DFT results

According to r2SCAN meta-GGA, Ge2Sb2Se5 (Cm) has a ρ_calc of 5.425 g/cc, a ⟨dNN⟩ of 2.615 Å, a lattice constant a of 12.71 Å, a lattice parameter b of 5.704 Å, a unit-cell parameter c of 8.976 Å and a conventional unit cell angle β of 132.5 degrees.
According to DFT (PBEsol), wurtzite GaAs (P63mc) has a ρ_calc of 5.293 g/cc, a ⟨dNN⟩ of 2.449 Å, a lattice constant a of 3.991 Å, a unit-cell parameter c of 6.578 Å and an average As-site bond length (4 nearest neighbors) of 2.452 Å. Experimentally, it has a = 3.989, c = 6.564 Å (powder). Experimentally, GaAs (cubic, F-43m) has a density of 5.32 g/cm³ (298 K).
At the DFT (PBE) level, PdVSi2 (Pmc21) shows a ρ_calc of 6.130 g/cc, a ⟨dNN⟩ of 2.459 Å, a lattice constant a of 3.096 Å, a lattice parameter b of 6.547 Å, a unit-cell parameter c of 5.706 Å and an average V-site bond length (10 nearest neighbors) of 2.684 Å.
At the DFT (PBEsol) level, ordered Ga0.5In0.5N (Pm) shows a ρ_calc of 7.912 g/cc, a ⟨dNN⟩ of 2.122 Å, a lattice constant a of 5.533 Å, a lattice parameter b of 3.128 Å, a unit-cell parameter c of 7.732 Å and a conventional unit cell angle β of 90.64 degrees.
At the DFT (PBEsol) level, NbAg2 (I4/mmm) (at 9 GPa) shows a ρ_calc of 10.76 g/cc, a ⟨dNN⟩ of 2.743 Å and an average Ag-site bond length (14 nearest neighbors) of 2.971 Å.
At the r2SCAN meta-GGA level, CsCl-type ZrCu shows a ρ_calc of 7.457 g/cc, a ⟨dNN⟩ of 2.818 Å, a lattice constant a of 3.254 Å and an average Zr-site bond length (8 nearest neighbors) of 2.818 Å. In the lab, it shows a = 3.262 Å (CsCl type). In the lab, ZrCu (amorphous) shows a density of 7.3 g/cm³ (metallic glass).
At the DFT (PBEsol) level, NbW (Cmmm) shows a ρ_calc of 13.98 g/cc, a ⟨dNN⟩ of 2.769 Å, a lattice constant a of 3.204 Å, a lattice parameter b of 4.516 Å, a unit-cell parameter c of 4.542 Å and an average Nb-site bond length (8 nearest neighbors) of 2.774 Å.
At the DFT (PBEsol) level, InTaN2O (C2/m) shows a ρ_calc of 9.316 g/cc, a ⟨dNN⟩ of 2.055 Å, a lattice constant a of 7.732 Å, a lattice parameter b of 7.872 Å, a unit-cell parameter c of 5.377 Å and a conventional unit cell angle β of 132.2 degrees.
According to DFT (PBEsol), PbZrO3 (I4/mcm) has a ρ_calc of 8.247 g/cc, a ⟨dNN⟩ of 2.198 Å, a lattice constant a of 5.776 Å, a unit-cell parameter c of 8.364 Å and an average Pb-site bond length (8 nearest neighbors) of 2.755 Å. Measurements on PbZrO3 (Pbam) find a density of 8.3 g/cm³.
According to PBE+D3(BJ), LiAlCl4 (P-4m2) has a ρ_calc of 2.478 g/cc, a ⟨dNN⟩ of 2.327 Å, a lattice constant a of 4.078 Å, a unit-cell parameter c of 7.081 Å and an average Cl-site bond length (2 nearest neighbors) of 2.327 Å.
According to rev-vdW-DF2, ZnGeO2 (P4/nmm) has a ρ_calc of 5.184 g/cc, a ⟨dNN⟩ of 2.025 Å, a lattice constant a of 3.798 Å, a unit-cell parameter c of 7.551 Å and an average Zn-site bond length (4 nearest neighbors) of 1.987 Å.
According to DFT (PBEsol), ordered SrHf0.5Ti0.5N2 (C2/m) has a ρ_calc of 7.160 g/cc, a ⟨dNN⟩ of 2.266 Å, a lattice constant a of 11.76 Å, a lattice parameter b of 3.252 Å, a unit-cell parameter c of 5.624 Å and a conventional unit cell angle β of 99.17 degrees.
According to DFT (PBE), TiTaIr4 (F-43m) has a ρ_calc of 17.19 g/cc, a ⟨dNN⟩ of 2.718 Å, a lattice constant a of 7.278 Å and an average Ir-site bond length (6 nearest neighbors) of 2.573 Å.
At the DFT (PBEsol) level, Ta2HfN3 (P-6m2) shows a ρ_calc of 14.70 g/cc, a ⟨dNN⟩ of 2.226 Å, a lattice constant a of 2.949 Å, a unit-cell parameter c of 17.47 Å and an average Hf-site bond length (6 nearest neighbors) of 2.260 Å.
According to DFT (PBEsol), YScAlN3 (Imm2) has a ρ_calc of 4.905 g/cc, a ⟨dNN⟩ of 2.153 Å, a lattice constant a of 3.142 Å, a lattice parameter b of 4.630 Å, a unit-cell parameter c of 9.441 Å and an average Al-site bond length (6 nearest neighbors) of 2.189 Å.
According to DFT-LDA, CdZnSSe (P3m1) has a ρ_calc of 5.259 g/cc, a ⟨dNN⟩ of 2.402 Å, a lattice constant a of 3.989 Å, a unit-cell parameter c of 13.24 Å and an average Cd-site bond length (4 nearest neighbors) of 2.535 Å.
At the DFT (PBE) level, CrAl5 (R-3c) shows a ρ_calc of 3.500 g/cc, a ⟨dNN⟩ of 2.682 Å, a lattice constant a of 4.873 Å, a unit-cell parameter c of 25.87 Å and an average Cr-site bond length (12 nearest neighbors) of 2.745 Å.
At the DFT (PBE) level, δ-Ni2Al3 shows a ρ_calc of 4.746 g/cc, a ⟨dNN⟩ of 2.447 Å, a lattice constant a of 4.035 Å, a unit-cell parameter c of 4.923 Å and an average distance from the Al site to its first coordination shell of 2.629 Å. When Ni2Al3 (P-3m1) is measured, the density is 4.76 g/cm³ (hexagonal) and a = 4.036, c = 4.9 Å (Ni2Al3 type).
According to DFT (PBEsol), Al3Mn (Pm-3m) has a ρ_calc of 4.061 g/cc, a ⟨dNN⟩ of 2.698 Å, a lattice constant a of 3.816 Å and an average Al-site bond length (12 nearest neighbors) of 2.698 Å. In the lab, Al3Mn (phase not stated) shows a density of 3.896 g/cm³ (X-ray).
According to DFT-LDA, TiWO5 (Pmn21) has a ρ_calc of 5.782 g/cc, a ⟨dNN⟩ of 1.814 Å, a lattice constant a of 3.772 Å, a lattice parameter b of 3.808 Å, a unit-cell parameter c of 12.46 Å and an average Ti-site bond length (5 nearest neighbors) of 1.936 Å.
At the rev-vdW-DF2 level, BN (Fmm2) shows a ρ_calc of 2.286 g/cc, a ⟨dNN⟩ of 1.450 Å, a lattice constant a of 2.514 Å, a lattice parameter b of 6.597 Å, a unit-cell parameter c of 4.348 Å and a min. NN distance for B of 1.450 Å. Experimentally, BN (phase not stated) has a density of 2.25 g/cm³ (ceramic, 0 to 5% porosity).
At the DFT (PBEsol) level, SnZnO2 (P3m1) shows a ρ_calc of 6.055 g/cc, a ⟨dNN⟩ of 2.062 Å, a lattice constant a of 3.296 Å, a unit-cell parameter c of 18.90 Å and an average Sn-site bond length (4 nearest neighbors) of 2.336 Å.
According to DFT (PBE), In2SSe2 (P-6m2) has a ρ_calc of 5.041 g/cc, a ⟨dNN⟩ of 2.692 Å, a lattice constant a of 4.254 Å, a unit-cell parameter c of 8.820 Å and an average distance from the In site to its first coordination shell of 2.773 Å.
At the DFT (PBEsol) level, AgInBi (Imm2) shows a ρ_calc of 9.954 g/cc, a ⟨dNN⟩ of 3.080 Å, a lattice constant a of 3.267 Å, a lattice parameter b of 4.167 Å and an average Bi-site bond length (12 nearest neighbors) of 3.286 Å.